Crystal; Space group; System; measured; Method; Calculated VBM–CBM gap [eV]
Al2Mg2S2Se3; P-3m1; -4.5% strain along [1-100], no Poisson relaxation; -; r2SCAN0; 2.9
HgMn3Te4; P1; [010] axis strained uniaxially by -3%; -; r2SCAN+rVV10; 1.5
Zn3PbS2Se2; Pm; -; -; HISS; 2.0
CuAuIrTi; Pmmm; in the unit cell of TiIrRhCu; -; HSE06; 0.0
Al2Fe7; P-3m1; -; -; r2SCAN+SOC; 0.0
MgCu2GeS2Te2; Fmm2; -; -; LDA; 0.2
AlCoRuZr; F-43m; -; -; PBEsol+DMFT; 0.0
zincblende magnesium selenide; F-43m; under biaxial strain of +1.5% in the (111) plane; unstrained MgSe (zinc blende, F-43m): band gap = 4.05 eV (300 K); DD-r2SCANH; 4.3
ordered Mg0.5Zn0.5S; R3m; under biaxial strain of -1.5% in the (0001) plane; -; HSE06; 3.7
Ga2Cu2Se3Te; C2; [100]–[010] shear strain: +2.4%; -; HSE06; 1.3
ZnAg2Au; P4/mmm; -; -; optB88-vdW; 0.0
Ca3Ga2P4; C2/c; -; -; r2SCAN0; 2.6
AlLuMgO4; Imma; -; -; HSE06; 5.0
Al2GaB2N5; Imm2; under an applied pressure of 4 GPa; -; HSE06; 4.0
Bi2CsF7; Cmmm; [001] axis strained uniaxially by +0.75%; -; HSE06; 4.8
Hf2CAs; P6_3/mmc; -; -; rev-vdW-DF2; 0.0
CsTiO6I; P312; -3% biaxial strain in the (0001) plane; -; HSE06; 4.0
ZnBa2O2BrCl; Cm; -; -; HISS+SOC; 6.1
HfBa2O4; I4/mmm; -; -; HSE06; 4.9
Ru2YGe2; I4/mmm; -; -; PBEsol; 0.0
CdBa2F6; Immm; -; -; HSE06; 6.8
GeSb3; R-3m; -; -; optB86b-vdW; 0.0
AuV; P4/nmm; -; -; LDA (VWN); 0.0
Heusler SnCo2Mn; -; under biaxial strain of +3% in the (001) plane; -; HSE06; 0.0
W2Ti3Si2C7; R3m; -; -; PBEsol; 0.0
V2SbS; R3m; -; -; HSE12s+SOC; 0.0
AlIn2La; P4/mmm; -; -; HSE12s; 0.0
SnCdCu2S2Se2; C2; -; -; AM05; 0.0
In2TiY2; Immm; -; -; LAK; 0.0
CsCl-type CuPd; -; -1.5% (111) biaxial strain, out-of-plane dimension fixed; unstrained CuPd (Pm-3m): band gap = 0 eV (metallic, no gap); HSE06; 0.0
SnCa3Se4; P4/mmm; under biaxial strain of -2.4% in the (001) plane; -; HSE06; 0.5
zinc-blende CdTe; F-43m; +0.5% uniaxial strain along [111]; unstrained CdTe (F-43m): band gap = 1.47 eV (direct); HSE06; 1.5